Calculated properties

trigonal Ba2Au (space group P-3m1) by HSE06 -> theoretical energy band gap 0.00 eV
trigonal NaTlAu2Te2 (space group P-3m1) by HSE06 -> theoretical energy band gap 0.00 eV
trigonal ZrN2O6F2 (space group P-3m1) by AK13 -> theoretical energy band gap 3.24 eV
hexagonal LaPd2Ga (space group P63/mmc), with the lattice vectors of ScPd2Ga by r2SCAN+D3(BJ)-ATM -> theoretical energy band gap 0.00 eV
rhombohedral In2Ga3P3As2 (space group R3m), under biaxial strain of +0.5% in the (11-20) plane by HSE06 -> theoretical energy band gap 0.87 eV
trigonal Ga2AlP2As (space group P3m1), under biaxial strain of +1.2% in the (0001) plane by HSE06 -> theoretical energy band gap 2.13 eV
Hf3Ni2Cu (space group P4/mmm) by MS-PBEl -> theoretical energy band gap 0.00 eV
rhombohedral Be2CdZn2S5 (space group R3m), under biaxial strain of +1% in the (11-20) plane by AK13 -> theoretical energy band gap 3.50 eV
cubic HfFe4Pd (space group F-43m) by PBEsol -> theoretical energy band gap 0.00 eV
rhombohedral MgZn3S2Se2 (space group R3m), +0.5% axial strain in the [0001] direction by GW (G0W0 from r2SCAN) -> theoretical energy band gap 2.90 eV
monoclinic MgCdSe2 (space group Pc) by HSE06 -> theoretical energy band gap 2.18 eV
monoclinic MoGeO2 (space group C2/m) by MS0 -> theoretical energy band gap 0.00 eV
wurtzite CdS (space group P63mc), +1% uniaxial strain along [0001] by LDA -> theoretical energy band gap 0.89 eV [observed: unstrained CdS (wurtzite, P63mc): band gap = 2.42 eV (at Γ)]
cubic perovskite BaMoO3, -1% axial strain in the [001] direction by HSE06 -> theoretical energy band gap 0.00 eV
tetragonal Ta3NbW2 (space group P4/mmm) by HSE12 -> theoretical energy band gap 0.00 eV
KRb2BiF6 (space group R3) by HISS -> theoretical energy band gap 6.82 eV
orthorhombic Ca2NiRh (space group Immm) by HISS -> theoretical energy band gap 0.00 eV
trigonal GaAl5N5P (space group P3m1), under biaxial strain of +1% in the (0001) plane by PBEsol -> theoretical energy band gap 0.00 eV
monoclinic Sn2Ge4Se2Te3S (space group Cm) by HSE06 -> theoretical energy band gap 0.44 eV
tetragonal NbPt4 (space group I4/m) by AM05 -> theoretical energy band gap 0.00 eV
rhombohedral Sn2AlTaO6 (space group R-3), with the lattice vectors of Pb2AlTaO6 by HSE06 (remark: doubtful) -> theoretical energy band gap 2.81 eV
half-Heusler LiMgP (space group F-43m) by HSE06 -> theoretical energy band gap 2.17 eV [observed: band gap = 2.3 eV (cubic MgAgAs type (C1b, half-Heusler), powder, 300 K, UV-Vis diffuse reflectance)]
cubic CaSiO3 perovskite (space group Pm-3m), under biaxial strain of +4.5% in the (110) plane by B1WC -> theoretical energy band gap 4.46 eV
monoclinic Ga2S2Te (space group Cc), -3% axial strain in the [100] direction by B1WC -> theoretical energy band gap 2.64 eV